[PET-OMat-S (machine-learned potential)] trigonal PbSnS₂ (lead tin sulfide) (space group P-3m1), (10-10) slab, 4.7 Å thick: γ_surf = 0.2 J/m²
[r2SCAN] HT-TiPtGe (010) (space group Pnma), 5.8 Å thick: average DOS within approximately ±0.2 eV of the Fermi level = 0.848 states/eV per atom
[PBEsol] orthorhombic HfSn₂GeO₈ (space group Immm), neutral O vacancy (V(O)) (next to 1 Ge, 1 Hf and 1 Sn), 24 atoms/cell: median of the energy distribution of optical transitions = 7.060 eV
[r2SCAN] tetragonal intermetallic MoCuAl₄ (space group I4/mmm): a-axis lattice constant = 6.173 Å, length of lattice vector c = 5.512 Å
[PET-MAD-S 1.6 (machine-learned potential)] As2PS6 (space group P-31m) (remark: doubtful: it includes the strain energy of another functional's geometry): ΔH_f = -0.1 eV per atom
[SevenNet-l3i5 (machine-learned potential)] hexagonal intermetallic RuNi₂Cu (11-20) (space group P-6m2), 6.4 Å thick: γ_surf = 2.1 J/m²
[HSE06] tetragonal intermetallic ScPt₂Ag (space group I4/mmm), Ag-site Li (Li(Ag)), 1 out of 8: average DOS within approximately ±0.4 eV of the Fermi level = 0.272 states/eV per atom
[RS-DDH] Au3VSe4 (space group P-43m), S substituting for Se, 1 in 16: theoretical widest gap in the density of states around E_F = 1.251 eV, theoretical HOMO-LUMO gap = 1.251 eV
[HSE03] triclinic SbBO₃ (space group P-1), free-standing 2D crystal, layer number N = 1: theoretical smallest valence-to-conduction band gap at the same k-point = 4.915 eV
[r2SCAN] Cr₂GaC MAX phase (space group P6₃/mmc): a-axis lattice constant = 2.846 Å, length of lattice vector c = 12.41 Å [measured: a = 2.898, c = 12.651 Å (Cr2AlC type)]
[GW (G₀W₀@r2SCAN)] trigonal ordered Ga₀.₅Al₀.₅P₀.₅As₀.₅ (11-20) (space group P3m1), 7.8 Å thick: theoretical band gap E_g = 2.8 eV
[PBEsol] tetragonal Ti₂IrSi₂ (titanium iridium silicide) (space group P4/mbm), (100) slab, 9.1 Å thick: average DOS within approximately ±0.2 eV of the Fermi level = 0.525 states/eV per atom
[HSE06] tetragonal VMo₄Si₁₀ (vanadium molybdenum silicide) (space group I4/mmm): ΔH_f = -0.5 eV per atom
[PET-OMAD-S (machine-learned potential)] orthorhombic NbPdSi (niobium palladium silicide) (space group Pnma): volume per atom = 15 Å^3/atom
[r2SCAN+D3(BJ)] orthorhombic TiPdSi (titanium palladium silicide) (space group Pnma): ΔH_f = -0.9 eV per atom
[PBEsol] cubic Mn₂₃C₆ (manganese carbide) (space group Fm-3m), Mn-site Au (Au(Mn)) (3-fold site), 1 out of 23 (remark: doubtful): average DOS within approximately ±0.4 eV of the Fermi level = 1.034 states/eV per atom, spin polarization near the Fermi level = 4.42 %, total spin moment per cell = 9.348 μ_B, largest local magnetic moment (spin contribution) = 2.086 μ_B
[PBEsol] Fe7PtNi6 (space group P4/mmm), Co substituting for Fe (site 1 of 4), 7.14% Co: average DOS within approximately ±0.4 eV of the Fermi level = 0.811 states/eV per atom, spin polarization near the Fermi level = -35.88 %, total spin moment per cell = 44.41 μ_B, largest local magnetic moment (spin contribution) = 2.796 μ_B
[r2SCAN] CsLiTiF6 (space group P312): volume per atom = 17 Å^3/atom [measured: CsLiTiF6 (Pbcn): volume 15.73 Å³/atom (295 K, diffraction)]
[LDA] cubic AgCr₄AlS₈ (silver chromium aluminum sulfide) (space group F-43m), neutral Ag self-interstitial (Agᵢ), 28 atoms/cell (remark: not the ground state; doubtful: the moment doesn't fit the electron count, so bands are partly filled on this k-mesh): total spin moment per cell = 23.93 μ_B, largest local magnetic moment (spin contribution) = 2.750 μ_B
[GW (G₀W₀@r2SCAN)] orthorhombic Ga₂SSe₂ (space group Imm2), neutral Se on the S site (Se(S)), 45 atoms/cell: theoretical widest gap in the density of states around E_F = 2.476 eV, theoretical HOMO-LUMO gap = 2.476 eV
[r2SCAN] cubic intermetallic ScZrZn₂ (space group Fm-3m), neutral Zr on the Sc site (Zr(Sc)), 32 atoms/cell: average DOS within approximately ±0.4 eV of the Fermi level = 0.747 states/eV per atom
[PBEsol] CaZn2Sb2 (space group Amm2), P substituting for Sb (8-fold site), 1 in 12: energy of substitution = -0.3 eV
[r2SCAN] tetragonal intermetallic RuSn₂ (space group I4/mcm), Sn-site Be (Be(Sn)), 1 out of 16: average DOS within approximately ±0.4 eV of the Fermi level = 0.592 states/eV per atom
[HSE06] tetragonal intermetallic Ta₄Ru (space group I4/m): average DOS within approximately ±0.2 eV of the Fermi level = 0.500 states/eV per atom